Simulation summary

Compound	Space group	Case	Theory	Remark	Result	expt.
1T-vanadium diselenide	-	biaxially strained by +1.6% in the (0001) plane	r²SCAN+D3(BJ)+SOC	-	N(E) within ~0.2 eV of E_F 0.549 states/eV per atom; maximum atom-resolved spin moment 1.354 μ_B; maximum absolute local orbital moment 0.026 μ_B	-
ordered Na0.5Li0.5AlO2	R-3m, no. 166	1/1 SL	r2SCAN	-	lattice thermal conductivity κ_⊥ (normal to c) at 300 K 25.07 W/mK; lattice thermal conductivity κ_L along c at 300 K 6.625 W/mK	-
CaY2InN	P4/mmm, no. 123	-	r2SCAN	-	atomic volume 22.6 Å³ per atom	-
MgAg2TiS4	I-4, no. 82	-	r²SCAN+D3(BJ)-ATM	-	atomic volume 22.4 Å³ per atom	-
Ba2YAgO4	P4/mmm, no. 123	-	PBEsol	-	calculated bandgap 1.95 eV	-
zinc germanate	I-42m, no. 121	at the lattice parameters of Zn2SiO4	r2SCAN	without LO-TO splitting	highest Γ-point phonon frequency 778 1/cm	unstrained Zn2GeO4 (R-3): highest zone-centre phonon 802 cm⁻¹ (micro-Raman)
YZnPtGe2	F222, no. 22	-	PBEsol	-	calculated bandgap 0.00 eV	-
silver(II) fluoride	P2_1/c, no. 14	biaxially strained by +1% in the (001) plane	TASK	-	N(E) within ~0.2 eV of E_F 0.409 states/eV per atom	-
CaMgZn2Ga	I-4m2	-	PET-MAD-S 1.6 (machine-learned potential)	-	atomic volume 20.1 Å³ per atom	-
Ag2SnSTe2	P3m1, no. 156	-	PET-OMAD-S (machine-learned potential)	-	lowest q = 0 optical phonon frequency ν_opt (minus sign if imaginary) 38.36 1/cm	-
BeCdSi2As4	I-4, no. 82	-	TPSSh	-	calculated bandgap 1.76 eV	-
BaIn2Ga2	I4/mmm	-	HSE06	-	lowest q = 0 optical phonon frequency ν_opt (minus sign if imaginary) 28.72 1/cm	-